First-principles data

An isolated sheet of ordered InSe0.5S0.5 (P-3m1) (2-layer) was studied in revPBE+D3(BJ), where its calculated band gap equals 1.26 eV.
Within DFT (PBEsol), a (0001) film of Cu3Sn (about 8 Å thick, with Ga for the outermost Sn) is found to have a calculated band gap of 0.00 eV.
The (101) surface of Ca3Cu2O4Cl2 (I4/mmm) (3.8 Å film) was studied in DFT (r2SCAN), where its calculated band gap equals 0.00 eV. Experiment gives bulk Ca3Cu2O4Cl2 (I4/mmm) a band gap of 1.4 eV (single crystal, 77 K, scanning tunnelling spectroscopy).
Within r²SCAN+rVV10, an isolated sheet of SnBiSbSe4 (R3m) (2-layer) is found to have a calculated band gap of 0.47 eV.
A (0001) slab of quartz (silica) (P3121) (thickness t = 5.5 Å) was studied in HSEsol, where its calculated band gap equals 5.14 eV. As measured, bulk SiO2 (α-quartz, P3121) has a band gap of 8.9 eV.
A (110) slab of chalcopyrite copper indium diselenide (I-42d) (thickness t = 6.1 Å) was studied in DFT (PBEsol), where its calculated band gap equals 0.62 eV. Experiment gives bulk CuInSe2 (chalcopyrite, I-42d) a band gap of 1.0 eV (direct).
Within DFT (r2SCAN), B3 aluminum antimonide is found to have a calculated band gap of 1.50 eV. In experiments on it, the band gap is 1.6 eV (300 K).
A (100) slab of ordered Sn0.5Ge0.5O2 (Pmn21) (thickness t = 6.1 Å) was studied in DFT (PBEsol), where its calculated band gap equals 1.33 eV.